DFT results

r2SCAN gives Ba2Ru3O9(OH) in P212121 an energy above the convex hull of 0.0 meV atom⁻¹, a cohesive energy (E_coh) of 5.08 eV atom⁻¹ and a crystallographic density Dx of 5.72 g cm⁻³.
r2SCAN+U gives Ti₁₁O₁₈ in P1 a minimum Ti–O interatomic distance of 1.80 angstrom.
r2SCAN+U predicts that Ca2MnSbO6 in P21/m has an absolute value of the nuclear quadrupole coupling constant of antimony of 158 MHz and a position of the highest-frequency peak in the antimony NQR spectrum of 43.0 MHz.
HSE06 predicts that YBiO₃ in C2/c has a calculated Eg^dir of 4.36 eV, a calculated energy gap including spin-orbit interaction of 4.03 eV and a calculated lowest direct energy gap with spin–orbit effects of 4.15 eV. In the lab, YBiO3 (defective fluorite-type cubic, Fm-3m) shows a smallest direct gap of 3.6 eV (film, spectroscopic ellipsometry and optical transmission).
r2SCAN gives Sm2BiO2 in I4/mmm a 450 nm reflectance of 18 %, a 550 nm reflectance of 13 %, a 633 nm reflectance of 61 % and a 650 nm reflectance of 63 %.
r2SCAN predicts that Mg2AlO2(BO3) in Pbam has a minimum B–O interatomic distance of 1.36 angstrom, a minimum Al–O interatomic distance of 1.88 angstrom and a minimum Mg–O interatomic distance of 1.97 angstrom.
r2SCAN gives Sc₂Cu₃ in Cmce a bare intraband plasma frequency ħω_p of 3.32 eV, a smallest principal Drude plasma energy ħω_p of 2.87 eV, an energy of the lowest plasmon mode of 12.97 eV, a LSPR quality factor −ε′/ε″ (λ = 633 nm) of 0.70, a solar absorptance at zero transmittance of 37 % and a light transmittance τv of a 10 nm layer of 39 %.
r2SCAN gives TlIn3S5 in C2/m an electron occupation of the 6s subshell per thallium atom of 1.9, an occupied Tl 6s band centre relative to the VBM of -3.98 eV, an electron occupation of the 6p subshell per thallium atom of 0.8, an electron occupation of the 5s subshell per indium atom of 0.9, an occupied In 5s band centre relative to the VBM of -5.65 eV and an electron occupation of the 5p subshell per indium atom of 1.5.
r2SCAN shifted to the HSE06 gap predicts that TlGdW2O8 in P-3m1 has a lowest photon energy with direct absorption coefficient α_dir ≥ 1 μm⁻¹ of 5.87 eV, a calculated offset of the absorption onset above the band gap of 0.17 eV, a lowest photon energy with direct absorption coefficient α_dir ≥ 10 μm⁻¹ of 6.10 eV, a direct absorption coefficient at 589 nm of 0.00 per μm and a theoretical maximum power conversion efficiency of a 0.5 μm thick solar cell from direct absorption of 0.0 %.
r2SCAN shifted to the HSE06 gap gives TlNbF6 in Fm-3m a refractive index in the long-wavelength limit of 1.46, an ε_inf of 2.12, an index of refraction n for 589 nm light of 1.47, an Abbe number of 39, a lowest photon energy with direct absorption coefficient α_dir ≥ 1 μm⁻¹ of 7.57 eV and a calculated offset of the absorption onset above the band gap of 2.18 eV.
r2SCAN gives Ba₃SrPa₂O₉ in C2 an average electron effective mass of 19.00 m_e.
r2SCAN+rVV10 predicts that Rb₂PtS₂ in Immm has a valence-band separation Ev1 − Ev2 of 1.01 eV.